formula; symmetry; method; result; measured
hexagonal Co₂ZrSb; No. 194; r²SCAN+rVV10; electronic density of states near the Fermi level (within about 0.2 eV) 0.844 states/eV per atom; -
vacancy-ordered double perovskite Cs2TeCl6; Fm-3m; DFT-PBEsol; average volume per atom 31.5 Å³/atom; volume = 31.69 Å³/atom (diffraction)
rhombohedral AlLuO₃; No. 160; DFT-r2SCAN; average volume per atom 10.0 Å³/atom; -
ScNaV2O7; C2; DFT-HSE06; average volume per atom 13.7 Å³/atom; -